Computed values

r2SCAN+D3(BJ) run on monoclinic ordered In0.75Al0.25P [Cm] finished: volume = 24.0 Å³/atom
MACE-MPA-0 (machine-learned potential) run on In2GaP3 [Cm] finished: volume = 24.7 Å³/atom
DFT-r2SCAN run on InAl2N3 [Cmc21], -1.5% uniaxial strain along [001] finished: volume = 11.8 Å³/atom
DFT-PBEsol run on tetragonal Al2CuRuNi2 [P-4m2] finished: volume = 14.7 Å³/atom
Stillinger-Weber (force field) run on monoclinic Zn6TeS2Se3 [C2] finished: volume = 22.8 Å³/atom
DFT-r2SCAN run on rocksalt tin telluride finished: volume = 32.3 Å³/atom; vs experiment: volume = 31.11 Å³/atom (diffraction)
SevenNet-l3i5 (machine-learned potential) run on monoclinic NbTi3O8 [P2/m], biaxially strained by +1.5% in the (100) plane finished: volume = 11.2 Å³/atom
SevenNet-0 (machine-learned potential) run on orthorhombic ordered Sn0.75Ge0.25O2 [Pmm2] finished: volume = 11.9 Å³/atom
DFT-PBEsol run on rhombohedral SnCu2Ag [R3m], pressure: 4 GPa finished: volume = 15.0 Å³/atom
GFN1-xTB (tight binding) run on tetragonal Nb2S5 [I4/mmm], pressure: 2 GPa finished: volume = 31.2 Å³/atom
rev-vdW-DF2 run on NbPI [P-6m2] finished: volume = 25.2 Å³/atom
DFT-PBE run on CoNi7Al8 [Pmmm], +0.5% biaxial strain in the (001) plane finished: volume = 12.1 Å³/atom